DFT results

GGA-PBEsol run on Sn5GeSi4 (R3m, no. 160) (remark: without LO-TO splitting) finished: highest optical phonon frequency at Γ = 371 1/cm
MACE-MPA-0 (machine-learned potential) run on Ca6GaN5 (P6_3/mcm, no. 193), cell parameters taken from Sr6GaN5 finished: C11 = 59.19 GPa, C12 = 30.34 GPa, C13 = -10.51 GPa, C33 = 111.0 GPa, C44 = 0.15 GPa
r²SCAN run on D019 yttrium trialuminide finished: lowest zone-centre optic mode frequency (negative when imaginary) = 131.3 1/cm
GGA-PBEsol run on Zn3SSe2 (I-4m2), -3% uniaxial strain along [001] finished: elastic strain energy = 3.020 meV atom⁻¹, longitudinal stress in uniaxial tension (+) or compression (−) = -1.441 GPa
GGA-PBE run on SnSSe, freestanding sheet, cell parameters taken from WSSe finished: DOS within ~0.2 eV of EF = 0.577 states/eV per atom
SevenNet-0 (machine-learned potential) run on NbWO5 (Amm2), +2.4% biaxial strain in the (001) plane finished: average volume per atom = 15 Å³ per atom
RPBE run on Bi2MnFeO6 (R3, no. 146) (remark: doubtful: the run may have ended in a false, metastable or unconverged electronic or spin state) finished: magnetic moment = 0.0 μB/atom
GGA-PBEsol run on MgNd2Cu2 (P4/mbm, no. 127), -0.8% biaxial strain parallel to (001) finished: spin polarization around the Fermi energy = 82.64 %, maximum spin magnetic moment on a single atom = 3.163 μ_B, average of the two in-plane principal stresses (tension taken as positive) = -0.349 GPa
AM05 run on HfNb2GeO8 (Cm, no. 8) (remark: doubtful) finished: electron effective mass = 0.84 m₀
GGA-PBE run on HfNbNi6 (P-6m2) finished: formation energy per atom = -0.4 eV per atom
AM05 run on hafnium germanate (HfGeO4) (I-4m2, no. 119), under 6 GPa pressure finished: average volume per atom = 12 Å³ per atom; vs experimental value: HfGeO4 (I41/a) at ambient pressure: volume 10.34 Å³/atom (diffraction)
GGA-PBEsol run on SnGeSi4 (Imm2, no. 44), -2.25% biaxial strain parallel to (001) (remark: without LO-TO splitting) finished: highest optical phonon frequency at Γ = 476 1/cm
PBE0 run on α-CsCl (Pm-3m), +1.5% biaxial strain in the (001) plane finished: calculated E_gap = 6.9 eV; vs experimental value: unstrained CsCl (Pm-3m): band gap 8.1 eV
GGA-PBE run on Sb3AgSn (Cm, no. 8) finished: lowest zone-centre optic mode frequency (negative when imaginary) = -45.23 1/cm
GGA-PBEsol run on BaSr2Ti3O9 (P-3m1), +2.25% biaxial strain in the (0001) plane finished: elastic strain energy = 13.39 meV atom⁻¹, average of the two in-plane principal stresses (tension taken as positive) = 7.951 GPa
r²SCAN run on K2CuCl4 (P4/mmm, no. 123), cell parameters taken from K2PdCl4 (remark: doubtful) finished: electron effective mass = 1.56 m₀
HSE06@PBE run on Al4PAs3 (P-43m, no. 215), [001] axis strained uniaxially by +1% finished: calculated E_gap = 2.0 eV
r²SCAN run on WZ indium phosphide finished: C33 = 135.7 GPa, C44 = 28.60 GPa, Poisson's ratio (Voigt–Reuss–Hill average) = 0.283, empirical-model Hv = 5.202 GPa, aggregate compressional wave velocity VP = 4.920 km s⁻¹, polycrystalline shear wave velocity = 2.706 km s⁻¹; vs experimental value: InP (F-43m): Poisson's ratio 0.292 (isotropic average of measured elastic constants), longitudinal speed of sound 5.13 km/s, transverse speed of sound 3.1 km/s; InP (cubic, F-43m): Knoop hardness 430 kgf/mm²
PBE+D3(BJ) run on TlHg3O2 (Pmma, no. 51) finished: average volume per atom = 23 Å³ per atom
DFT-LDA run on GaAl4P5 (Imm2, no. 44) finished: formation energy per atom = -0.6 eV per atom
HSE06@PBE run on scheelite-type SrMoO4 (I41/a) finished: calculated min. direct gap = 5.523 eV
HSE06@PBE run on TlO4Cl (F-43m, no. 216) finished: calculated E_gap = 6.2 eV
GGA-PBEsol run on Sb2AlAs3 (I-4m2, no. 119) finished: formation energy per atom = 0.1 eV per atom
GGA-PBE run on Ni3Pt (Pm-3m, no. 221), cell parameters taken from Ni3Fe finished: average nearest-neighbor distance ⟨dNN⟩ = 2.506 Å, average of the 12 shortest interatomic distances from the Pt site = 2.506 Å